Sc₂MnSe₄ in I4₁/amd by DFT-r2SCAN -> largest spin moment on one atom 4.395 μB [measured: Sc2MnSe4 (Fd-3m): ordered moment 3.57 μB (for Mn, 1.25 K, neutron powder diffraction)]
(110)-oriented zinc-blende gallium nitride surface, 6.4 Å film by DFT-HSE06 -> ionization potential 6.55 eV [measured: GaN (P63mc): ionisation energy 7.5 eV (p-type; sum of electron affinity and band gap)]
(100)-oriented Cu₂Zn surface in C2/m, 3.9 Å film by DFT (LDA) (remark: doubtful: it includes the strain energy of another functional's geometry) -> surface energy 1.69 J/m²
In₂GaAlAs₄ in R3m, neutral missing indium atom (site 1 of 2), 32-atom cell, from the pure elements by DFT-r2SCAN (remark: doubtful) -> defect formation energy 3.51 eV
(001)-oriented Ruddlesden-Popper barium orthoplumbate surface in I4/mmm, 13.4 Å film by HSE06@PBE -> ionization potential 5.23 eV
(112̄0)-oriented ordered Cd₀.₂Hg₀.₈Te surface in R3m, 4.6 Å film by DFT (LDA) -> theoretical smallest direct gap 1.606 eV [measured: bulk Cd0.2Hg0.8Te (alloy, F-43m): band gap 0.16 eV (298 K, optical absorption)]
lead selenide, two-dimensional crystal by DFT-r2SCAN -> mean electron mass 0.14 electron masses
hafnium silicate in F4̄3m by PET-OMAD-S+D3(BJ) (machine-learned potential) -> volume 22.8 Å³ per atom [measured: HfSiO4 (I41/amd): volume 10.73 Å³/atom (diffraction)]
MgZn₅O₆ in P3m1, neutral magnesium-on-zinc antisite defect (site 5 of 5), 36-atom cell, from the pure elements by SevenNet-0+D3(BJ) (machine-learned potential) -> defect formation energy -2.52 eV
(001)-oriented α-cristobalite-like carbon dioxide surface in P4₁2₁2, 5.6 Å film by DFT-PBEsol -> theoretical band gap 5.37 eV
NbMoSe₄ in Pmma, arsenic-for-selenium substitution (next to 1 Mo and 2 Nb), 1 in 16 by r²SCAN+D3(BJ) (remark: doubtful: the cells may differ in a second way, such as a distortion that only some of them made, so their differences needn't come from the stated change) -> density of states within about 0.4 eV of the Fermi level 0.467 states/eV per atom
Ti₂Nb₂CN₃ in I4/mmm by PET-MAD-S 1.6 (machine-learned potential) -> shear modulus (Hill average) 133.7 GPa, Young's modulus (Hill average) 343.2 GPa, highest zone-centre vibration of the computed cell 604.3 cm⁻¹, energy of mixing from TiNbN2 and TiNbC2 in the P4/mmm structure -27.82 meV/atom, Poisson's ratio (Hill average) 0.284, longitudinal speed of sound in a polycrystal 8.121 km/s
MgCdZn2Te4 in Cm, (010) surface, 6.6 Å film by DFT-PBEsol -> theoretical smallest direct gap 1.827 eV
HfSTe in P3m1, sheet, 1 layer by rev-vdW-DF2 (remark: doubtful: the differences between the cells may be largely numerical noise or rounding) -> density of states within about 0.2 eV of the Fermi level 0.155 states/eV per atom
(110)-oriented chalcopyrite MgSnAs₂ surface, 6.5 Å film by GLLB-SC -> theoretical band gap 1.34 eV
zinc-blende GaP in F-43m, (110) surface, 7.7 Å film by HSE06@PBE -> electron affinity 3.93 eV [measured: electron affinity 3.45 eV (single crystal, (110) face, cleaved surface, approximate preliminary value, photoemission)]
TiGeSi in F222 by DFT-PBE -> volume 15.1 Å³ per atom
ordered Ga₀.₆Al₀.₄Sb in Cm, neutral aluminum-on-gallium antisite defect (site 3 of 3), 30-atom cell, from the pure elements by vdW-DF-cx (remark: doubtful: it includes the strain energy of another functional's geometry) -> defect formation energy -0.06 eV
MgSc₂Ga₂ in P4/mbm, neutral magnesium-on-scandium antisite defect, 30-atom cell by DFT-PBEsol -> density of states within about 0.4 eV of the Fermi level 0.670 states/eV per atom
RhPt₃ in Pm3̄m by PET-OMat-S (machine-learned potential) -> energy of formation -0.01 eV per atom
InGa4As5 in Imm2, (100) surface, 4.1 Å film by DFT-PBE -> surface energy 0.42 J/m²
In₃P₂Sb in P3m1, neutral phosphorus-on-indium antisite defect (next to 4 P), 24-atom cell, from the pure elements by DFT-PBEsol -> defect formation energy 1.99 eV
ordered Ba₀.₅Sr₀.₅O in P4/mmm by PW91 -> theoretical smallest direct gap 2.228 eV
ScNbS2Se2 in P3m1, neutral S-on-Se antisite (next to 3 Sc), 24-atom cell by DFT (LDA) -> density of states within about 0.4 eV of the Fermi level 0.706 states/eV per atom
(010)-oriented sodium hydrogen sulfide surface in P2₁/m, 9.0 Å film by r²SCAN+D4 -> theoretical smallest direct gap 3.885 eV
Pb₃STe₂ in I4/mmm by DFT-PBEsol -> lattice constant a 4.452 Å, lattice constant c 18.76 Å
FeCoNi in Imm2 by MACE-MPA-0 (machine-learned potential) -> volume 11.3 Å³ per atom
zircon-type ScAsO4 in I41/amd, (110) surface, 7.2 Å film by DFT (LDA) -> electron affinity 5.08 eV
Y2Se3 in R-3m by PBE+D3(BJ) -> volume 27.4 Å³ per atom
CoCu₄ in C2/m, nickel-for-copper substitution (next to 2 Co and 10 Cu), 12.5% Ni by DFT (LDA) -> density of states within about 0.4 eV of the Fermi level 0.799 states/eV per atom, spin polarisation near the Fermi level -53.84 %, net spin moment of the cell 3.187 μB, largest spin moment on one atom 1.480 μB
boron nitride in P6̄m2, carbon-for-nitrogen substitution (site 1 of 2), 12.5% C by rev-vdW-DF2 -> net spin moment of the cell 1 μB, largest spin moment on one atom 0.266 μB
(112̄0)-oriented InGaNAs surface in R3m, 5.6 Å film by DFT (LDA) -> theoretical smallest direct gap 0.568 eV